According to r²SCAN+rVV10, Mg8Al (space group C2/m) has a magnetic moment of 0.0 μB per atom.

At the DD-r²SCANH with spin-orbit coupling level, AgBiO2 (space group P21/m) shows an offset of the lowest direct gap above the band gap computed with DD-r²SCANH of 0.63 eV.

According to r²SCAN+rVV10, In4Sr (space group I4/mmm) has a mass density of 6.35 g/cm^3, a decomposition energy (negative if stable) of -4 meV per atom, a cohesive energy of 2.91 eV per atom and a total DOS at the Fermi energy of 0.18 per eV per atom.

According to DD-r²SCANH with spin-orbit coupling, AgGaSeTe (space group I2_12_12_1) has a calculated band gap Eg of 1.3 eV.

At the r²SCAN, against HSE06's band edges level, interstitial Zn in Bi2ZrO5 (space group Pnma) shows a donor energy level below the bottom of the conduction band of 0.17 eV and a depth of the defect's deepest level from the nearer band edge of 0.17 eV.

According to r²SCAN+rVV10, CdGaPS(11-20) (space group R3m) has an electron affinity at the semilocal level of 3.91 eV and an ionisation potential from a semi-local functional of 5.75 eV.

At the GGA-PBEsol level, Ge2Ni3Zr (space group C2/m) shows a mass density of 8.37 g/cm^3, a decomposition energy (negative if stable) of 24 meV per atom and a total DOS at the Fermi energy of 0.60 per eV per atom.

According to HSE06+D3, ZnC4O4N6H10Cl2 (space group P2_1/c) has a formation energy per atom of -0.7 eV per atom.

At the r²SCAN level, LiMoO4Rb (space group Cc) shows a magnetic moment of 0.0 μB per atom.

According to r²SCAN, K6PtSb2(0001) (space group R-3m) (remark: on (0001), C next to K, H to K and Sb) has a DFT-r2SCAN reaction barrier for CH4 dissociation from the adsorbed molecular precursor of 1.57 eV, a dissociative adsorption barrier of gas-phase CH4 (r2SCAN) of 1.488 eV and a CH4 dissociation TS energy (r2SCAN) of 1.49 eV.

According to HSE, Ga2GeO5 (space group P-1) has a calculated band gap Eg of 4.7 eV.

According to r²SCAN, BaOTeZn (space group P6_3mc) has a bulk elastic modulus of 47 GPa.

At the band alignment (HSE06, as a correction to r²SCAN+rVV10) level, O6PbTi2(311) (space group Pbcn) (against: TiO2) (remark: about 0.6 eV more on a face of like energy) shows a ΔEc vs rutile TiO2 (HSE06, most stable face) of -0.26 eV.

At the the study of doping limits (r²SCAN+rVV10, against HSE06's band edges) level, BaMgTe2O7 (space group Ama2) shows an n-type doping limit (E_CBM − EF) of 0.48 eV and a lowest Fermi level attainable by p-type doping, referenced to the VBM of 1.48 eV.

According to r²SCAN, ReSiTa (space group P-62m) has a magnetic moment of 0.0 μB per atom.

At the HSE level, TbTiTaO6 (space group Pmn21) (remark: 4f levels left out) shows a calculated band gap Eg of 4.7 eV.

At the r²SCAN+rVV10 level, wurtz-stannite AgCd2GaS4 shows a mass density of 4.76 g/cm^3, a decomposition energy (negative if stable) of 0 meV per atom and a cohesive energy of 3.35 eV per atom. Experimentally, it has a density of 4.7557 g/cm³ (orthorhombic, X-ray density).

At the r²SCAN level, Fe8HfSe15(011) (space group P1) (remark: perhaps lowered by a distortion) shows a γ_surf of 0.0 J m-2.

According to r²SCAN+rVV10, AgBiCl6Cs2 double perovskite(100) (space group Fm-3m) has a γ_surf of 0.3 J m-2.

At the r²SCAN+rVV10 level, Al2AuSc(021) (space group Cmcm) shows a γ_surf of 1.6 J m-2.

At the r²SCAN level, AlCdCuTe3(010) (space group Cc) shows a γ_surf of 0.3 J m-2.

At the HSE level, Gd4N2Se3 (space group C2/m) shows a calculated band gap Eg of 2.2 eV.

At the r²SCAN+U level, FeO32Sr16V7 (space group P4/mmm) shows a cell volume per atom of 13 Å^3/atom.

At the HSE06 with spin-orbit coupling level, ZnAlSbTe (space group R3m) shows a calculated band gap Eg of 0.0 eV.

According to r²SCAN, the (10-11) surface of Hf3Nb2Ga3 (space group P63/mcm) has a γ_surf of 2.3 J m-2.

At the r²SCAN level, Y16Hf4N21 (space group P-4) (no spin) shows a cell volume per atom of 14 Å^3/atom.

According to the study of adsorption in HSE06+D4 (starting from r²SCAN's structures), the (20-1) surface of Hf2NiGa3 (space group Cm) (remark: on one of two sides that nearly tie) has an adsorption energy ΔE_H calculated with HSE06+D4 of -0.58 eV.

According to r²SCAN, Fe2O5Sr3(001) (space group Immm) has an ionization potential of 2.2 eV.

According to r²SCAN, FePtSb4 (space group P2/m) has a magnetic moment of 0.0 μB per atom.

At the G₀W₀@r²SCAN level, monazite-type LaO4V shows a calculated Eg (G0W0) of 5.71 eV. In experiments on LaO4V (P21/c), the band gap is 3.4 eV (monoclinic monazite, powder, 300 K, diffuse reflectance).

At the r²SCAN level, As3NaNi4(102) (space group P4/mmm) (nonmagnetic calculation) shows a work function φ of 4.2 eV.

At the r²SCAN+rVV10 level, CoGa3GeHo (space group I4/mmm) shows a bulk elastic modulus of 95 GPa.